Calculated properties

crystal & symmetry & case & functional & volume [Å³ per atom] & measured \\
\hline
LaNiSn & P63/mmc, hexagonal & - & rMS-RPBEl & 24 & - \\
hexagonal close-packed Ni & - & ε_[0001] = -1.5%, uniaxial & PET-OMat-S (machine-learned potential) & 11 & unstrained Ni (Fm-3m): volume 10.94 Å³/atom (diffraction) \\
W3TiC2Ge2 & P3m1, trigonal & - & PBEsol & 13 & - \\
Co9AgCu2 & P-1, triclinic & -0.5% isotropic strain within the (001) plane & HSE06 & 12 & - \\